* Ge1 Pd2 Si1 [P2<sub>1</sub>], (100) facet, 4.9-Å-thick slab: hybrid DFT (HSE06) computed band gap 0.00 eV
* K2 Nb1 O6 Ta1 [Imm2]: hybrid DFT (HSE06) computed band gap 3.52 eV [measured: KTa0.5Nb0.5O3 (alloy): band gap = 3.6 eV]
* Au1 Pt1 Sn2 Sr1, (100) thin film, thickness t ≈ 9 Å (ordered-cell indices), Ge substitution at the outermost Sn sites: hybrid DFT (HSE06) computed band gap 0.00 eV
* RuPSe [P21/c]: sX-LDA computed band gap 0.51 eV
* Mn3Sn2 [R-3m]: PBEsol+SOC (remark: not the ground state) computed band gap 0.00 eV
* Cd1 O4 Rb2 Zn2 [C2/m], (110) facet, 9.8-Å-thick slab: DFT (r2SCAN) (remark: doubtful: the cells may differ in a second way, such as a distortion that only some of them made, so their differences needn't come from the stated change) computed band gap 2.13 eV
* Ge1 S3 Sr1 [Pm-3m]: hybrid DFT (HSE06) computed band gap 0.00 eV
* Al3 Ga1 Ni2 Y2 [Cm]: r2SCAN+rVV10 computed band gap 0.00 eV
* MnCoPt2Ni2 [P2/m], (001) surface, 12.7 Å film: hybrid DFT (HSE06) computed band gap 0.00 eV
* Hf3 Mn2 Pd1 [P4/mmm]: HSEsol computed band gap 0.00 eV
* Ag2 As2 Cu4 S5 Se3 [Cm]: LC-ωPBE computed band gap 5.70 eV
* Ge2 La1 Pd1 Si1, (100) thin film, thickness t ≈ 11 Å (ordered-cell indices), Pr substitution at the outermost La sites: PBEsol+DMFT (remark: 4f levels left out) computed band gap 0.00 eV
* O6 Sc1 Sr2 Zr1 [P2<sub>1</sub>/c]: hybrid DFT (HSE06) computed band gap 0.00 eV
* Pb2 S1 Se2 Sn1 [Cm]: hybrid DFT (HSE06) computed band gap 0.41 eV
* IrPdGe2 [Pmn21], (100) surface, 3.6 Å film: DFT-PBEsol computed band gap 0.00 eV
* As1 Cu1 Na1 Rb1 [Ama2]: DD-r2SCANH computed band gap 1.66 eV
* In5 N4 P1 [R3m], (11-20) facet, 7.2-Å-thick slab: hybrid DFT (HSE06) computed band gap 0.94 eV
* Bi1 Sc1 Zr2 [Cmcm], (001) facet, 6.4-Å-thick slab: DFT (r2SCAN) computed band gap 0.00 eV
* MgZn3In4As4Se4 [R3m]: DFT-PBEsol computed band gap 0.18 eV
* La2 Sb1 [P4/nmm], (101) facet, 8.2-Å-thick slab: v2-sregTM computed band gap 0.00 eV [measured: bulk La2 Sb1 (I4/mmm): band gap = 0 eV (a metal, no gap)]
* Ag1 Cu1 In2 Te4 [I-42m]: GW (G₀W₀@HSE06) computed band gap 0.64 eV
* Mo3 Ta4 [R3m], (11-20) facet, 6.8-Å-thick slab: hybrid DFT (HSE06) computed band gap 0.00 eV
* Au1 Pd6 Sb2 [C2/m], (010) facet, 8.3-Å-thick slab: hybrid DFT (HSE06) computed band gap 0.00 eV
* Cs4 Pd2 Se1 Te3 [Pm]: hybrid DFT (HSE06) computed band gap 1.81 eV